Computed values

Q: What does PBEsol give for an As-for-Ge substitution (next to 1 Ge, 1 Si and 2 Sn) in monoclinic ordered Sn₀.₃Ge₀.₃Si₀.₄ [Cm] (1 of 9 replaced)?
A: The density of states within about 0.4 eV of the Fermi energy is 0.216 states/eV per atom.

In the lab, GeS (orthorhombic (GeS-type, Pnma)) shows an ionisation energy of 5.7 eV (photoemission).
Task: estimate the PBEsol result for the (11-20) surface of GeS [R3m] (9.4 Å film).
Answer: ionization potential 4.69 eV

Task: estimate the HSEsol result for the (010) face of orthorhombic CaPdCd [Pnma] (slab thickness = 8.6 Å).
Answer: calculated bandgap energy 0.00 eV

Task: estimate the LDA result for hexagonal Pd₂Sn [P-62m] (remark: doubtful: it includes the strain energy of another functional's geometry).
Answer: E_form -0.54 eV atom⁻¹

Q: What does DD-PBE0 give for a Hg-for-Ag substitution in monoclinic AgH₃NBr [P2₁/m] (1 of 8 replaced) (remark: doubtful)?
A: The calculated widest DOS gap near the Fermi level E_F is 1.886 eV.

Task: estimate the HSE06 result for cubic Sb₄SiS₈ [F-43m].
Answer: calculated bandgap energy 1.60 eV

Q: What does HSE06 give for the (001) surface of TaNb2O6 [P42/mnm] (13.1 Å film)?
A: The density of states within about 0.2 eV of the Fermi energy is 0.268 states/eV per atom.

Q: What does SevenNet-0 (machine-learned potential) give for tetragonal Fe₂CuAl₂Ga [I4/mmm]?
A: The G_VRH is 33.31 GPa, the E_Hill is 92.31 GPa, the Γ-point frequency of the computational cell's topmost phonon branch is 315.6 cm^-1, the Poisson's ratio (Voigt–Reuss–Hill average) is 0.385, the longitudinal sound speed in the polycrystalline material is 5.150 km s⁻¹ and the isotropic aggregate V_S is 2.224 km s⁻¹.

Q: What does r2SCAN-L give for a neutral Ru vacancy (14-fold site) in tetragonal Ru₂RhNi₂Al₅ [P4mm] (40-atom host supercell, chemical potentials taken from the elemental phases) (remark: doubtful: it includes the strain energy of another functional's geometry)?
A: The ΔE_f is 1.37 eV.

Experiment gives CsPbI3 (orthorhombic perovskite, Pnma) an ionisation energy of 6.25 eV (film, UPS with fitted band onset).
Task: estimate the PBEsol result for the (110) face of orthorhombic CsPbI₃ (caesium lead iodide) [Cmcm] (slab thickness = 9.0 Å).
Answer: ionization potential 5.60 eV

Task: estimate the MACE-MPA-0+D3(BJ) (machine-learned potential) result for trigonal CaSnTeO₆ [P312].
Answer: G_VRH 52.77 GPa, E_Hill 135.5 GPa, elastic constant C11 235.7 GPa, elastic constant C12 109.0 GPa, elastic constant C13 58.64 GPa and elastic constant C33 109.9 GPa

Q: What does r2SCAN give for orthorhombic B₃AlNAs₂P [Amm2]?
A: The cell volume per atom is 12.7 Å³ per atom.

Task: estimate the PET-OMAD-S (machine-learned potential) result for the (001) face of tetragonal ScPd₄As₂ [P4₂/mnm] (slab thickness = 10.0 Å).
Answer: γ_surf 1.26 J/m^2

Task: estimate the HSE06 result for a (10-10)-oriented slab of IrPt₂ (thickness ≈ 12 Å, indexed as {211} in the underlying cubic cell, Ni substituted for the outermost Pt).
Answer: net magnetization 0.42 μ_B/atom

Q: What does HSE06 give for tetragonal Pb₆Cd₂TeSSe₆ [I4mm]?
A: The calculated bandgap energy is 0.32 eV.

Q: What does r2SCAN+D3(BJ) give for a neutral Ga vacancy in cubic Ti₆Ga₂O [Fm-3m] (36-atom host supercell, chemical potentials taken from the elemental phases)?
A: The ΔE_f is 4.67 eV.

Q: What does SG4 give for a (11-20)-oriented slab of FrLuS₂ (about 8 Å thick, orientation given in the ordered crystal's axes, with rubidium in place of the outermost francium)?
A: The EA is 1.89 eV.

Task: estimate the HISS result for a sheet of TiMn2S6.
Answer: ionization potential 6.28 eV

Q: What does PBEsol+DMFT give for SnCo3Ge2 [P6/mmm]?
A: The calculated bandgap energy is 0.00 eV.

Task: estimate the PBEsol result for the (100) surface of HoSF [P4/nmm] (5.6 Å film).
Answer: E_vac − E_F 5.43 eV

Q: What does r2SCAN give for a Bi-for-Te substitution (site 5 of 5) in monoclinic ordered ZnSe₀.₃₇₅Te₀.₆₂₅ [Cm] (doped with 5% bismuth)?
A: The calculated widest DOS gap near the Fermi level E_F is 0.908 eV and the calculated gap between the highest occupied and lowest unoccupied levels is 0.000 eV.

Q: What does HSE06 give for SrIn4Ga3 [P4/mmm]?
A: The density of states within about 0.4 eV of the Fermi energy is 0.291 states/eV per atom.

Q: What does HSE06 give for a neutral Ni vacancy (4-fold site) in tetragonal La₂Ni₃IrGe₄ [P4mm] (30-atom host supercell, chemical potentials taken from the elemental phases) (remark: doubtful: it includes the strain energy of another functional's geometry)?
A: The ΔE_f is 0.97 eV.

Q: What does HSE06 give for monoclinic Y₂CuAl₃ [Cm] (remark: doubtful: it includes the strain energy of another functional's geometry)?
A: The E_form is -0.53 eV atom⁻¹.

Task: estimate the r2SCAN result for trigonal Ti₄Ga₂CN [P-3m1].
Answer: density of states within about 0.4 eV of the Fermi energy 0.385 states/eV per atom

Task: estimate the HISS result for the (001) face of low-temperature orthorhombic sodium cyanide [Pmmn] (slab thickness = 4.9 Å).
Answer: calculated bandgap energy 7.19 eV

Q: What does HISS+SOC give for the (100) surface of TiPtSi2 [Pmn21] (10.0 Å film)?
A: The calculated bandgap energy is 0.00 eV.

Q: What does HSE06 give for the (110) surface of CsRb4Br5 [I4/mmm] (13.9 Å film)?
A: The calculated bandgap energy is 5.25 eV.

Q: What does r2SCAN give for Si substituting for Ga (12-fold site) in UIrGa5 [P4/mmm] (1 in 20)?
A: The lattice parameter a is 4.292 Å, the unit cell dimension c is 6.697 Å, the doped-site bond distance d_avg, averaged over the 12 nearest neighbours is 2.962 Å and the ΔV/V (per-atom volumes) is -0.543 %.

Q: What does r2SCAN give for a neutral Mn vacancy in half-Heusler NiMnSb [F-43m] (24-atom supercell)?
A: The density of states within about 0.4 eV of the Fermi energy is 0.427 states/eV per atom, the spin polarization near the Fermi level is 23.40 %, the total spin magnetic moment of the cell is 27.34 μ_B and the largest single-site spin moment (m_max) is 3.939 μ_B.

Q: What does PBEsol give for a Sc-for-Nb substitution in tetragonal CaNb₂Ir₂ [I4/mmm] (1 of 10 replaced)?
A: The substitution energy is -0.94 eV.

Task: estimate the HSE06 result for a neutral Cs vacancy in triclinic CsHSe [P-1] (36-atom supercell).
Answer: calculated widest DOS gap near the Fermi level E_F 3.784 eV and calculated gap between the highest occupied and lowest unoccupied levels 0.000 eV